First-principles data

PBE+D3(BJ) gives Mo₂S₂SeTe (space group P3m1) (-1% uniaxial strain along [11-20]) a calculated minimum direct energy gap of 0.561 eV.

r²SCAN predicts that Cu₂Cd₃Sn₃O₈ (space group C2) has a mean bond length between the Cu site and its 4 nearest neighbours of 2.263 Å.

r²SCAN gives CoCr₂O₄ (space group F4̄3m) (-2.25% biaxial strain in the (111) plane) a calculated VBM–CBM gap of 1.40 eV. In the lab, unstrained CoCr2O4 (Fd-3m) shows a band gap of 2.5 eV (single crystal, 10 K, optical conductivity onset from reflectivity).

PBEsol predicts that Hf₂SnGeO₈ (space group Immm) (-1.2% uniaxial strain along [100]) has a strain energy of 2.003 meV per atom and a uniaxial stress (+ tensile, − compressive) of -4.466 GPa.

PET-OMAD-S (machine-learned potential) gives B₅P₃As₂ (space group R3m) (-3% uniaxial strain along [0001]) an average volume per atom of 12.1 Å^3/atom.

PBE+D3(BJ) predicts that CrO₃ (space group Ama2) (-1.2% biaxial strain in the (001) plane) has an average volume per atom of 14.3 Å^3/atom. Experimentally, unstrained CrO3 (Ama2) has a volume of 14.71 Å³/atom (diffraction).

PET-OMAD-S (machine-learned potential) gives CaF2-type PtAl₂ (+2% biaxial strain in the (001) plane, other dimensions held) a softest optical mode frequency at q = 0 (negative if unstable) of 217.3 cm-1.

SevenNet-l3i5 (machine-learned potential) predicts that CuAlTe2 (space group I-42d) (+2.4% uniaxial strain along [110], other dimensions held) (remark: without LO-TO splitting) has a top zone-centre optical mode of 297 cm-1.

r²SCAN gives K₄SnS₄ (space group P4̄3m) (remark: doubtful: it includes the strain energy of another functional's geometry) a heat of formation of -1.16 eV/atom.

r²SCAN gives SnGe₂O₆ (space group C2) (P1 order with 33% unlike pairs) an average volume per atom of 14.5 Å^3/atom.

MACE-MPA-0+D3(BJ) (machine-learned potential) predicts that Sr2ZrO4 (space group Pbam) (-0.5% biaxial strain in the (010) plane) has an average volume per atom of 15.0 Å^3/atom.

r²SCAN predicts that PbSi₅Ge₄C₂ (space group Cm) (+1.5% biaxial strain in the (001) plane) has an average volume per atom of 19.1 Å^3/atom.

PBE predicts that MgZnO₂ (space group R3̄m) (+1.2% uniaxial strain along [0001]) has a softest optical mode frequency at q = 0 (negative if unstable) of 145.1 cm-1 and a direction-averaged optical dielectric constant of 4.085.

PBEsol predicts that cubic Laves phase Be₂Cu (at 9 GPa) has a density of electronic states g(E) within roughly 0.2 eV on either side of the Fermi level of 0.150 states/eV per atom.

WC predicts that Mg₂AuIn (space group Pmm2) (-1% biaxial strain in the (010) plane) has a density of electronic states g(E) within roughly 0.2 eV on either side of the Fermi level of 0.311 states/eV per atom and a ⟨vF⟩ of 10.15 10⁵ m/s.

PBEsol predicts that wurtzite AlP (+1% uniaxial strain along [1-100]) has an average volume per atom of 20.6 Å^3/atom.